With DFT (LDA), we obtain for KScTe$_4$ in P4/nbm a mean atomic volume of 30.3 Å3/atom. Calculations on CoNiCu$_2$ in R$\bar{3}$m with EAM (force field) yield a mean atomic volume of 11.4 Å3/atom. Calculations on Ni$_2$Pd$_2$Au$_3$In$_2$ in Cm with hybrid DFT (HSE06) yield a mean atomic volume of 15.9 Å3/atom. With r2SCAN+D4, we obtain for sodium aurate in Cmcm a mean atomic volume of 14.4 Å3/atom. With PET-OMAD-S (machine-learned potential), we obtain for Zr4Os in P-1 a mean atomic volume of 20.1 Å3/atom. Calculations on Co3Zn in R-3m with SevenNet-l3i5 (machine-learned potential) yield a mean atomic volume of 11.7 Å3/atom. With HSE06+D3, we obtain for Hf$_2$TiSe$_6$ in P$\bar{3}$1m a mean atomic volume of 24.4 Å3/atom. With DFT-PBEsol, we obtain for Fe$_5$Co$_2$Ni$_5$ in C2/m a mean atomic volume of 10.8 Å3/atom. Calculations on VCo$_2$ in C2/m with DFT (r2SCAN) (remark: doubtful) yield a mean atomic volume of 11.5 Å3/atom. With DFT-PBEsol, we obtain for WRh$_3$ in I4/mmm a mean atomic volume of 13.9 Å3/atom. Measurements on WRh3 (P63/mmc) find a volume of 14.00 Å³/atom (diffraction). With PET-MAD-S 1.6 (machine-learned potential), we obtain for Rb$_2$BaCd$_2$Se$_4$ in C2/m a mean atomic volume of 34.0 Å3/atom. With DFT-PBEsol, we obtain for LaIrPtSi$_2$ in P4/nmm a mean atomic volume of 17.5 Å3/atom.